## Sr2Rh4NiP3 in P-4m2, tetragonal, +2% biaxial strain in the (100) plane
r2SCAN meta-GGA results
calculated E_gap: 0.0 eV

## C2As2O6S2 in C2/c, monoclinic, at 6 GPa
HSE06+D3(BJ) results
calculated E_gap: 2.8 eV

## lithium gallium nitride in Ia-3, cubic, -2% biaxial strain in the (110) plane
HSE06 hybrid DFT results
calculated E_gap: 3.7 eV
observed: unstrained Li3GaN2 (cubic, Ia-3): band gap = 4.15 eV

## Ag3Al5 in Cm, monoclinic, +1% biaxial strain in the (001) plane
r2SCAN meta-GGA results
calculated E_gap: 0.0 eV

## CuCr2Se4 in Fd-3m, -0.75% uniaxial strain along [111]
GGA-PBEsol results
calculated E_gap: 0.0 eV
observed: unstrained CuCr2Se4 (spinel, Fd-3m): band gap = 0 eV (metallic, no gap)

## ZrPd2Ga in Fm-3m
HSEsol results
calculated E_gap: 0.0 eV

## alpha-cristobalite germanium(IV) oxide
HSE06 hybrid DFT results
calculated E_gap: 5.3 eV
observed: GeO2 (rutile, P42/mnm): band gap = 4.6 eV (single crystal, spectroscopic ellipsometry)

## ScTa2Ga4 in I4/mmm, tetragonal, +0.75% biaxial strain in the (001) plane
HSE06 hybrid DFT results
calculated E_gap: 0.0 eV

## HfGeSeTe3 in Cmc21, orthorhombic, at 4 GPa
HSE06+D3(BJ) results
calculated E_gap: 0.5 eV

## Mn3GaVSe8 in R3m, rhombohedral, -0.5% biaxial strain in the (0001) plane
HSE06 hybrid DFT results
remark: doubtful
calculated E_gap: 0.0 eV

## HfPt2S2Se4 in P3m1, trigonal, -2.4% biaxial strain in the (0001) plane, other dimensions held
HSE06+D3 results
calculated E_gap: 0.7 eV

## CuNbO3 in P21/c, monoclinic, -1% biaxial strain in the (001) plane
r2SCAN meta-GGA results
calculated E_gap: 0.8 eV
observed: unstrained CuNbO3 (monoclinic, C2/m): band gap = 2.0 eV

## delafossite copper aluminum dioxide in R-3m, rhombohedral, -1% uniaxial strain along [0001]
r2SCAN0 results
calculated E_gap: 4.6 eV

## MgIr2Sn2 in Pmmn, orthorhombic
optB88-vdW results
calculated E_gap: 0.0 eV

## IrRhZnGa in F-43m
r2SCAN meta-GGA results
calculated E_gap: 0.0 eV

## Ta2MoO8 in Cmm2, orthorhombic, +1.6% biaxial strain in the (100) plane
r2SCAN meta-GGA results
calculated E_gap: 1.5 eV